r²SCAN+rVV10 gives Mg(ClO4)2·2H2O (C2/m) a mean atomic volume of 10.7 Å^3/atom.
r²SCAN gives a (11-3)-oriented surface of Rh3HoAs2 (C2/m) a vacuum work function of 4.37 eV.
r²SCAN+rVV10 gives a neutral lead monovacancy in CdPb3Se4 (R-3m) (under lead-rich conditions) a formation enthalpy of 1.41 eV.
r²SCAN predicts that a (100)-oriented surface of W18CrZn17N36 (C2/m) has a vacuum work function of 3.78 eV.
r²SCAN predicts that Pd6CeKSe8 (Pm-3) has a mean atomic volume of 21.8 Å^3/atom.
r²SCAN gives the (101) surface of ScIn(PO4)2 (C2/m) a surface energy per unit area of 0.81 J/m^2.
r²SCAN+rVV10 predicts that Ag12Zn12In11NbSe36 (Cm) (remark: the magnetic order is undecided) has a net magnetic moment μ of 0.03 μ_B/atom.
r²SCAN predicts that a neutral lead monovacancy in cubic perovskite lead titanate (under lead-rich conditions) has a formation enthalpy of 4.10 eV.
r²SCAN predicts that AgDySi (P-62m) has a shear modulus G of 60 GPa and a Young's modulus of elasticity of 149 GPa.
r²SCAN+U gives double perovskite MoMnSr2O6 (P21/c) an OH adsorption free energy of -0.91 eV, an OER overpotential of 1.02 V, a reaction Gibbs energy ΔG of the OH-to-O step of 1.37 eV and an unsigned offset of the step free energy ΔG(OH → O) from 1.6 eV of 0.23 eV.
r²SCAN predicts that PbBa4O6 (R-3c) has a B0 of 80 GPa.
r²SCAN+rVV10 gives CuAsSe (Pnma) a mean atomic volume of 21.1 Å^3/atom. In the lab, CuAsSe (Pbcn) shows a volume of 21.29 Å³/atom (diffraction).
r²SCAN+rVV10 gives IrNi2 (Cmcm) (remark: the magnetic order is undecided) a net magnetic moment μ of 0.61 μ_B/atom.
r²SCAN gives Ti3ON3 (I-43m) an E_form of -2.08 eV atom⁻¹.
r²SCAN predicts that a (100)-oriented surface of Zr3MgN4 (Pm-3m) has a surface energy per unit area of 1.51 J/m^2.
r²SCAN gives A15 niobium-tin (Pm-3n) a mean atomic volume of 18.6 Å^3/atom. Experimentally, it has a volume of 18.33 Å³/atom (diffraction).
r²SCAN gives a (-111)-oriented surface of Pd13B2 (P-1) a surface energy per unit area of 1.75 J/m^2.
r²SCAN gives a (10-1)-oriented surface of WCrCa2O6 (P21/c) a surface energy per unit area of 1.24 J/m^2.
r²SCAN gives a (201)-oriented surface of Co3Fe2Th (Cmmm) a surface energy per unit area of 1.85 J/m^2.
r²SCAN predicts that TcCaO3 (Pnma) has a mass per unit volume of 5.33 g/cm^3, an energy above the convex hull of competing phases of -56 meV/atom and a cohesive energy of 5.81 eV atom⁻¹.
r²SCAN gives ZnV3 (Cmmm) a mass per unit volume of 6.76 g/cm^3, an energy above the convex hull of competing phases of 8 meV/atom, a cohesive energy of 3.91 eV atom⁻¹ and a DOS(EF) of 0.89 per eV per atom.
r²SCAN+U+rVV10 gives a (010)-oriented surface of Ni-diopside (NiCaSi2O6) (remark: about 0.9 eV more on a face of like energy) a semilocal electron affinity χ = E_vac − EC of 2.37 eV and an E_vac − E_VBM (semilocal DFT) of 7.12 eV.
r²SCANh gives Ti5HfZn4O16 (Cm) a mean atomic volume of 11.1 Å^3/atom.
PBEsol against the same mixture relaxed again predicts that MoTi5N6 (C2/m) (compare: mixture) has an energy above the competing phase assemblage at the GGA-PBEsol level of 28 meV/atom.
r²SCAN gives the (211) surface of CsCl-type GdCd (Pm-3m) a vacuum work function of 3.25 eV.
r²SCAN gives tetragonal lithium indium oxide a mass per unit volume of 5.86 g/cm^3, an energy above the convex hull of competing phases of -42 meV/atom and a cohesive energy of 4.36 eV atom⁻¹.
HSE gives NaAs (P212121) a theoretical Eg (direct) of 1.19 eV and a theoretical band gap with SOC of 1.12 eV.
r²SCAN predicts that a (100)-oriented surface of PbOsSc2 (Fm-3m) has a vacuum work function of 3.76 eV.
r²SCAN gives a (010)-oriented surface of Nb2Ba2O7 (Cmcm) a VBM depth below vacuum of 7.16 eV.
r²SCAN gives a (311)-oriented surface of Zn2ZrHf (Fm-3m) a vacuum work function of 3.63 eV.
r²SCAN gives Cu3Au-type Pt3Sc a mass per unit volume of 16.63 g/cm^3, an energy above the convex hull of competing phases of -134 meV/atom, a cohesive energy of 6.39 eV atom⁻¹ and a DOS(EF) of 0.73 per eV per atom.
r²SCAN+rVV10 predicts that CuAg2SbS4 (I-4) has a net magnetic moment μ of 0.00 μ_B/atom.